Compound  Symmetry  System  Method  Remark  Result  experimental value
yttrium hypocarbide (Y<sub>2</sub>C)  R-3m  -3% biaxial strain in the (0001) plane, other dimensions held  DFT (r2SCAN)  -  ρλ figure of merit for basal-plane transport 15.25 10⁻¹⁶ Ω m²; ρλ along the c-axis 35.98 10⁻¹⁶ Ω m²; total energy per atom referenced to zero strain 26.83 meV per atom; average in-plane normal stress (+ tensile, − compressive) -6.630 GPa  -
AlCu<sub>2</sub>Ti  Fm-3m  at 8 GPa  DFT (PBEsol)  without LO-TO splitting  highest optical phonon frequency at Γ 320 cm-1  -
cadmium(II) telluride (CdTe)  -  -3% uniaxial strain along [111], other dimensions held  DFT (PBE)  -  orientationally averaged effective hole mass (harmonic average) 0.175 mₑ  unstrained CdTe (F-43m): hole mass 0.72 m_e
In<sub>2</sub>Li<sub>3</sub>  R-3m  -  DFT (PBE)  -  volume 19.1 Å³ per atom  volume 19.18 Å³/atom (diffraction)
B2 YMg  -  -  DFT (PBE)  -  DOS near E<sub>F</sub> (about ±0.2 eV) 1.227 states/eV per atom; ⟨v<sub>F</sub>⟩ 3.335 10⁵ m/s  -
cubic BAs  F-43m  -1.2% biaxial strain in the (110) plane  AM05  -  volume 13.3 Å³ per atom  unstrained BAs (F-43m): volume 13.63 Å³/atom (diffraction)
potassium iododichloride (KICl<sub>2</sub>)  R-3m  -  GW (G0W0@PBE)  -  calculated bandgap energy 4.27 eV  -
NbTaN  P3m1  -  AM05  -  heat of formation -1.04 eV atom⁻¹  -